DFT-PBE gives In5Al2PAs6 (Imm2, #44) ((001) in-plane biaxial strain of -1%) a computed minimum vertical band gap of 0.320 eV.
GW (G0W0@LDA) gives Al2GaP2As (P3m1, #156) a computed minimum vertical band gap of 2.041 eV.
PBE+D3 predicts that Mg3Zn2O5 (I4/mmm) (at 20 GPa) has a computed minimum vertical band gap of 3.867 eV.
In the lab, GaAl3O6 (alloy, R-3c) shows a band gap of 7.88 eV (film, XPS energy-loss onset). DFT-PBE predicts that GaAl3O6 (Cm) has a computed minimum vertical band gap of 3.712 eV.
As measured, unstrained LaYS3 (P21/m) has a band gap of 2.0 eV (at an unstated temperature). DFT (LDA) gives LaYS3 (P3m1, #156) (-0.5% [11-20] uniaxial strain) a computed minimum vertical band gap of 1.974 eV.
GW (G0W0@PBE) gives BaSn3O4 (Cm) a computed minimum vertical band gap of 1.203 eV.
GW (G0W0@PBEsol) predicts that Li3N (P6/mmm) has a computed minimum vertical band gap of 2.065 eV.
DFT-HSE06 gives BIBO (BiB3O6) ([001] axis strained by -2.4%, remaining dimensions unchanged) a computed minimum vertical band gap of 5.658 eV.
HSE06@PBE gives CaCdAsI (Pmm2, #25) ([001] axis strained by +3%, remaining dimensions unchanged) a computed minimum vertical band gap of 2.001 eV.
DFT-r2SCAN gives PbSi4Ge5 (I-4m2, #119) a computed minimum vertical band gap of 0.205 eV.
HSE06@PBE gives GaAl3PSbAs2 (Amm2, #38) ((001) in-plane biaxial strain of +2.4%) a computed minimum vertical band gap of 1.245 eV.
PBE0 predicts that ordered HgSe0.5Te0.5 (R3m, #160) (in the Cd2SeTe lattice) (remark: doubtful: the k-mesh, or the interpolation on it, may be too coarse) has a computed minimum vertical band gap of 0.448 eV.